Computed values

ordered CdSe$_{0.75}$S$_{0.25}$ (Pm-3m, No. 221), under biaxial strain of +1% in the (001) plane by DFT (LDA) → calculated band gap 0.00 eV
Sc$_2$AlN$_3$ (P-3m1, No. 164) by GW (G0W0@LDA) → calculated band gap 1.51 eV
HgBr (I4/mmm, No. 139) by GW (G0W0@PBE) → calculated band gap 3.03 eV
ZnF$_2$ (Pbcn, No. 60) by PBE0@PBE → calculated band gap 6.87 eV [lab value: ZnF2 (P42/mnm): band gap = 7.0 eV]
PbSnOF2 (Pmmn) by HSE06@PBE → calculated band gap 2.92 eV
In3P2As (P3m1), -1.5% biaxial strain in the (0001) plane, other dimensions held by DFT-PBEsol → calculated band gap 0.25 eV
ordered YIn$_{0.5}$Ga$_{0.5}$O$_3$ (R3, No. 146), 8 GPa by PBE0@PBE → calculated band gap 5.45 eV
NbW$_2$MoSe$_8$ (Imm2, No. 44), 4.5 GPa by PBE+D3(BJ) → calculated band gap 0.00 eV
TiTa (Cmmm), +1% biaxial strain in the (010) plane by DFT-r2SCAN → calculated band gap 0.00 eV
ordered Sc$_{0.75}$Al$_{0.25}$N (R-3m, No. 166), uniaxial strain ε = -1% along [11-20] by LAK → calculated band gap 0.87 eV
TiMo (Cmmm, No. 65), uniaxial strain ε = +2% along [001] by DFT (LDA) → calculated band gap 0.00 eV
RuPt$_2$Ni$_3$Si$_3$ (Amm2, No. 38) by RPBE → calculated band gap 0.00 eV
PtNi$_3$Si$_4$ (Pm, No. 6), under biaxial strain of +0.5% in the (001) plane by SCAN → calculated band gap 0.00 eV
ilmenite-type NaNbO3 (R-3) by GLLB-SC → calculated band gap 6.77 eV [lab value: NaNbO3 (perovskite, Pbcm): band gap = 3.3 eV]
ScZrRu$_3$Ni$_3$ (P-4m2, No. 115), uniaxial strain ε = -0.8% along [110] by DFT-PBEsol → calculated band gap 0.00 eV
AlBNAs (R3m, No. 160), under biaxial strain of -1.5% in the (0001) plane by DFT-PBE → calculated band gap 0.17 eV
NbS$_2$Cl$_2$ (C2/m, No. 12), -3.6% uniaxial deformation along [001], cell otherwise fixed by GW (G0W0@PBEsol) → calculated band gap 2.24 eV [lab value: unstrained NbS2Cl2 (C2/m): band gap = 1.89 eV (single crystal, 298 K, indirect, optical absorption)]
Nb2W2SSe7 (Pm) by r2SCAN+rVV10 → calculated band gap 0.00 eV
4H-ZnS (P63mc) by DFT-HSE06 → calculated band gap 3.19 eV [lab value: band gap = 3.85 eV (4H)]
In$_4$Al$_3$P$_3$As$_4$ (R3m, No. 160) by DFT-PBEsol → calculated band gap 0.44 eV
FePtNi$_2$ (Pmm2, No. 25) by PW91 → calculated band gap 0.00 eV
TiGeO$_4$ (Cmmm, No. 65), under biaxial strain of -1.6% in the (001) plane by DFT-PBE → calculated band gap 1.18 eV
MoSSe (P3m1, No. 156) by PBE+D3(BJ) → calculated band gap 0.51 eV [lab value: MoSSe (P3m1): band gap = 1.96 eV (film, 1 layer, 13 K, scanning tunnelling spectroscopy)]
Pb8Se7Te (C2/m), +2% biaxial strain in the (100) plane by WC (remark: doubtful: the gap is so narrow that the bands may be crossed or inverted) → calculated band gap 0.12 eV
cotunnite-type CaH2 (Pnma), +2.25% shear strain between [001] and [100] by PBE0@PBE → calculated band gap 4.87 eV
ordered Sn$_{0.75}$Si$_{0.25}$O$_2$ (R-3, No. 148) by DFT-PBEsol → calculated band gap 0.93 eV
Ge$_2$SiC (Pmm2, No. 25), uniaxial strain ε = +2% along [010] by DFT-r2SCAN → calculated band gap 0.00 eV
VSnS2Se2 (P3m1), -0.8% biaxial strain in the (0001) plane by DFT (LDA) → calculated band gap 0.00 eV
ordered W$_{0.5}$Mo$_{0.5}$SeTe (P3m1, No. 156), under biaxial strain of +1.5% in the (0001) plane by PBE0 → calculated band gap 1.63 eV
ordered BiBr$_{0.5}$I$_{0.5}$Cl$_2$, isolated sheet, biaxially strained in plane by +0.5% by RPBE → calculated band gap 3.01 eV
MnFe$_3$B$_4$ (Pm, No. 6) by PW91 → calculated band gap 0.00 eV
Al$_4$PN$_2$Sb (P3m1, No. 156) by DFT-PBE → calculated band gap 0.00 eV